{"formula": "YLuF6", "sg": "P2/m", "xc": "PET-MAD-S 1.6 (machine-learned potential)", "softest optical mode frequency at q = 0 (negative if unstable) [cm⁻¹]": -48.17}
{"formula": "LiNbO3-type LiTaO3", "xc": "DFT (PBE)", "calculated smallest valence-to-conduction band gap at the same k-point [eV]": 3.729, "experiment": "smallest direct gap = 4.9 eV (298 K)"}
{"formula": "Cr3Si-type Nb3Al", "xc": "DFT (PBE)", "remark": "doubtful: it includes the strain energy of another functional's geometry", "heat of formation [eV per atom]": -0.2, "experiment": "formation enthalpy = -77 kJ/mol, or -0.2 eV/atom (powder, 298 K, Knudsen effusion vapour pressure)"}
{"formula": "Ge5C", "sg": "P-62m", "case": "+1% biaxial strain in the (0001) plane", "xc": "DFT-LDA", "calculated VBM–CBM gap [eV]": 0.0}
{"formula": "In3GaN4", "sg": "P63mc", "xc": "DFT (PBEsol)", "remark": "doubtful: the gap is so narrow that the bands may be crossed or inverted", "calculated VBM–CBM gap [eV]": 0.1}
{"formula": "KNaH4N2", "sg": "Pm", "xc": "DFT-LDA", "heat of formation [eV per atom]": -0.5}
{"formula": "GaBiAl2O6", "sg": "Pm", "xc": "DFT-LDA", "calculated smallest valence-to-conduction band gap at the same k-point [eV]": 2.693}
{"formula": "TaSiC2", "sg": "P3m1", "xc": "DFT (PBEsol)", "heat of formation [eV per atom]": 0.0}
{"formula": "CoFe", "sg": "Pm-3m", "xc": "DFT (r2SCAN)", "mean atomic volume [Å^3/atom]": 11, "experiment": "volume = 11.66 Å³/atom (diffraction)"}
{"formula": "EuSnN2", "sg": "P3m1", "case": "-3% biaxial strain in the (10-10) plane, other dimensions held", "xc": "DFT (PBE)", "magnetic moment per atom [μ_B/atom]": 1.7}
{"formula": "gamma-H2CdO2", "case": "-1% uniaxial strain along [100]", "xc": "DFT (PBEsol)", "average transverse strain [%]": 0.368}
{"formula": "Hf4Ta3", "sg": "Imm2", "xc": "DFT (PBE)", "heat of formation [eV per atom]": 0.2}
{"formula": "w-BN", "sg": "P63mc", "xc": "DFT (PBEsol)", "arithmetic mean of the Voigt and Reuss shear moduli [GPa]": 389.3, "E_VRH [GPa]": 873.2, "C11 [GPa]": 949.1, "C12 [GPa]": 138.8, "C13 [GPa]": 59.76, "experiment": "BN (cubic (c-BN), F-43m): shear modulus = 405 GPa; BN (hexagonal, P63/mmc): Young's modulus = 85.91 GPa (ceramic, 296 K, hot-pressed, anisotropic, parallel direction)"}
{"formula": "AuCu3Sn4", "sg": "P2/m", "xc": "DFT (r2SCAN)", "remark": "doubtful: it includes the strain energy of another functional's geometry", "heat of formation [eV per atom]": 0.0}
{"formula": "CdHgAsCl", "sg": "P3m1", "case": "at 0.5 GPa", "xc": "DFT (r2SCAN)", "electronic density of states near the Fermi level (within about 0.2 eV) [states/eV per atom]": 0.133}
{"formula": "GeSi2N4", "sg": "Pm", "case": "at 3 GPa", "xc": "DFT (PBEsol)", "longest center-to-vertex distance in the Si coordination polyhedron [Å]": 1.765, "ΔV/V0 [%]": -1.298}
{"formula": "TaWNi6", "sg": "P-6m2", "case": "-2.4% biaxial strain in the (0001) plane", "xc": "DFT (r2SCAN)", "electronic density of states near the Fermi level (within about 0.2 eV) [states/eV per atom]": 0.428, "mean in-plane normal stress in the tension-positive convention [GPa]": -14.26}
{"formula": "LiFeGeO4", "sg": "P6222", "xc": "DFT (r2SCAN)", "maximum local spin moment [μ_B]": 4.070}
{"formula": "MgCuP", "sg": "P-62m", "xc": "DFT (PBE)", "softest optical mode frequency at q = 0 (negative if unstable) [cm⁻¹]": 83.33}
{"formula": "GaBP2", "sg": "P-4m2", "xc": "DFT (PBE)", "mean atomic volume [Å^3/atom]": 16}
{"formula": "galena (PbS)", "sg": "Fm-3m", "case": "+0.75% biaxial strain in the (001) plane", "xc": "WC", "calculated VBM–CBM gap [eV]": 0.4, "experiment": "unstrained PbS (cubic, Fm-3m): band gap = 0.41 eV (298 K)"}
{"formula": "cubic perovskite SrZrO3", "xc": "DFT (PBEsol)", "remark": "doubtful", "reciprocal of the direction-averaged inverse hole effective mass [m_e]": 1.246}
{"formula": "ScGe2TaO6", "sg": "Pmm2", "xc": "DFT (PBEsol)", "electron band mass [m_e]": 0.54}
{"formula": "SnSiO4", "sg": "Cmmm", "xc": "RPBE+U", "electron band mass [m_e]": 0.25}